r2SCAN meta-GGA gives monoclinic SrP₂O₆ (strontium metaphosphate) (C2) an average volume per atom of 14.2 A^3/atom. As measured, SrP2O6 (P21/c) has a volume of 13.76 Å³/atom (diffraction).
r2SCAN meta-GGA predicts that monoclinic CuF₄Li₂ (P2/c) has an average volume per atom of 10.2 A^3/atom.
r2SCAN meta-GGA gives elpasolite AlF₆NaRb₂ an electronic part of the relative permittivity at the r²SCAN level of 2.04.
HSEsol gives orthorhombic As₂CsKPd (Cmcm) an average volume per atom of 29.5 A^3/atom.
r2SCAN meta-GGA gives rhombohedral Cl₆EuNa₃ (R3̄) a heat of formation of -2.16 eV atom⁻¹.
r2SCAN+U gives rhombohedral Mn₃O₁₂Pb₅ (R3) a heat of formation of -1.49 eV atom⁻¹.
DFT (PBEsol) predicts that monoclinic AcAg₂As₄La (Cm) has a heat of formation of -0.82 eV atom⁻¹.
r2SCAN meta-GGA gives rhombohedral CoFe₂Pd (R3̄m) an average volume per atom of 12.7 A^3/atom.
PBEsol, Reuss's bound at 300 K predicts that tetragonal LaAsO₄ (lanthanum arsenate) (I4₁/amd) has a Reuss-averaged bulk modulus at 300 K (PBEsol) of 108 GPa.
r2SCAN+U predicts that triclinic F₆KLi₂Mn (P1̄) has a density of 2.97 g/cc and an E_hull (compound itself excluded from the hull) of 62 meV atom⁻¹.
r2SCAN+rVV10 gives trigonal Pm₃S₄Y₂ (P3̄m1) (remark: 4f moments left out) a net magnetic moment μ of 0.12 μB/atom.
DFT (PBE) predicts that tetragonal Cu₄Sn₂Sr (I4/mcm) has a net magnetic moment μ of 0.00 μB/atom.
r2SCAN+rVV10 predicts that monoclinic Au₂NaP₃ (C2/c) has a density of 7.27 g/cc, an E_hull (compound itself excluded from the hull) of -29 meV atom⁻¹ and a cohesive energy (E_coh) of 3.55 eV atom⁻¹.
DFT (PBE) predicts that hexagonal Na₂Se₃Zr (P6₃/mcm) has an average volume per atom of 25.1 A^3/atom. Experiment gives Na2Se3Zr (C2/m) a volume of 23.81 Å³/atom (diffraction).
r2SCAN meta-GGA predicts that Heusler Co₂SnZr has an average volume per atom of 15.3 A^3/atom. As measured, Co2SnZr (Fm-3m) has a volume of 15.13 Å³/atom (diffraction).
r2SCAN meta-GGA gives orthorhombic Fe₂GeS₄ (iron germanium sulfide) (Pmn2₁) a maximum altermagnetic splitting ΔE_max of 0.05 eV, an average altermagnetic spin splitting of 0.012 eV and an energy of the lowest non-altermagnetic order relative to the lowest altermagnetic order of 4.2 meV per magnetic atom.